{"compound": "Hg6O7Si2", "space_group": "C2/m", "method": "PBE+D3(BJ)", "cell volume per atom [Å3/atom]": 17.2, "measured": "volume 16.74 Å³/atom (diffraction)"}
{"compound": "Al2As4GaIn3P2", "space_group": "P1", "method": "PET-MAD-S 1.6 (machine-learned potential)", "cell volume per atom [Å3/atom]": 24.6}
{"compound": "ordered Cs0.25Rb0.75F", "space_group": "Pm-3m", "method": "PET-MAD-S 1.6 (machine-learned potential)", "cell volume per atom [Å3/atom]": 23.7}
{"compound": "GeSc2SeTe3", "space_group": "Imm2", "method": "PBE", "cell volume per atom [Å3/atom]": 27.9}
{"compound": "In3GaAlAs5", "space_group": "R3m", "method": "PBEsol", "cell volume per atom [Å3/atom]": 26.0}
{"compound": "As3Cs6ScSe3Y2", "space_group": "P-62m", "method": "PBEsol", "cell volume per atom [Å3/atom]": 41.3}
{"compound": "H6KRb2Sc", "space_group": "Fm-3m", "method": "PET-MAD-S 1.6 (machine-learned potential)", "cell volume per atom [Å3/atom]": 18.5}
{"compound": "BiSb3SeTe5", "space_group": "Cm", "method": "PET-MAD-S 1.6+D3(BJ) (machine-learned potential)", "cell volume per atom [Å3/atom]": 32.5}